According to r2SCAN, Al1 Mn2 Nb1 (#225) has a V/N of 15.0 Å^3/atom.
According to r2SCAN, Al1 La1 O6 Sr1 Tc1 (#51) has a V/N of 11.7 Å^3/atom.
At the r2SCAN level, Mo1 O6 Sc2 (#162) shows a V/N of 13.3 Å^3/atom.
At the r2SCAN level, Ca1 K1 P4 Ru4 (#123) shows a V/N of 18.1 Å^3/atom.
According to r2SCAN+rVV10, Bi1 O4 Pt1 (#10) has a V/N of 12.9 Å^3/atom.
According to r2SCAN+U+rVV10, Bi1 Ga1 O3 (#57) has a V/N of 14.2 Å^3/atom.
According to r2SCAN, Li3 O1 (#164) has a V/N of 10.2 Å^3/atom.
At the r2SCAN level, YNi2C2 (Cmcm) shows a V/N of 11.2 Å^3/atom.
Measurements on CoTe2 (Pnnm) find a volume of 21.60 Å³/atom (diffraction). According to r2SCAN+rVV10, orthorhombic CoTe2 (Pnnm) has a V/N of 22.0 Å^3/atom.
At the r2SCAN level, Nb2V5Cu3 (Pmm2) shows a V/N of 13.9 Å^3/atom.
At the r2SCAN+rVV10 level, Br12 Cl12 Cs7 K1 Mn4 Tl4 (#8) shows a V/N of 32.0 Å^3/atom.
According to r2SCAN+rVV10, Bi2 Ge2 Hg1 (#164) has a V/N of 32.5 Å^3/atom.
According to r2SCAN+rVV10, Bi1 O6 Ti2 (#15) has a V/N of 11.7 Å^3/atom.
At the PBEsol level, B20 CrGe (P213) shows a V/N of 13.0 Å^3/atom.
At the r2SCAN level, tau-manganese aluminum shows a V/N of 13.9 Å^3/atom.
According to r2SCAN, CoAlCr2N4 (R-3m) has a V/N of 8.5 Å^3/atom.
When TiO (Fm-3m) is measured, the volume is 9.89 Å³/atom (diffraction). At the r2SCAN level, ε-titanium monoxide shows a V/N of 10.3 Å^3/atom.
According to r2SCAN+rVV10, La2VTe4 (P21/c) has a V/N of 32.9 Å^3/atom.
According to r2SCAN+rVV10, Mn2Sc2S5 (C2/m) has a V/N of 19.4 Å^3/atom.
Experimentally, FeF3 (R-3c) has a volume of 12.98 Å³/atom (diffraction). At the r2SCAN+U level, FeF$_{3}$ (iron(III) fluoride) (#5) shows a V/N of 13.3 Å^3/atom.
According to PBEsol, Ti4B2N (C2/m) has a V/N of 11.1 Å^3/atom.
At the r2SCAN+rVV10 level, Ba1 C2 W1 (#1) shows a V/N of 19.1 Å^3/atom.
At the r2SCAN+rVV10 level, Mg1 Nb2 Ru1 Se6 (#31) shows a V/N of 19.9 Å^3/atom.
Experiment gives SiO2 (P3121) a volume of 12.58 Å³/atom (diffraction). According to r2SCAN, SiO$_{2}$ (silica) (#140) has a V/N of 12.9 Å^3/atom.
At the r2SCAN level, Zn2Sc2O5 (Pca21) shows a V/N of 11.5 Å^3/atom.
According to r2SCAN, Cu2 Mg1 O4 (#13) (nonmagnetic calculation) has a V/N of 10.9 Å^3/atom.
According to r2SCAN, Cr3 O8 Rb1 (#12) has a V/N of 15.6 Å^3/atom.
According to r2SCAN, Si4 Ti1 V1 (#22) has a V/N of 13.2 Å^3/atom.
At the r2SCAN+rVV10 level, Bi1 Fe1 In1 Te4 (#2) shows a V/N of 31.8 Å^3/atom.
At the r2SCAN level, In1 O4 Ru1 (#30) shows a V/N of 11.6 Å^3/atom.
According to r2SCAN, Cu2 Ni1 W1 (#6) has a V/N of 12.4 Å^3/atom.
At the PBEsol level, Ba1 Na1 O6 Re1 Ta1 (#216) shows a V/N of 12.5 Å^3/atom.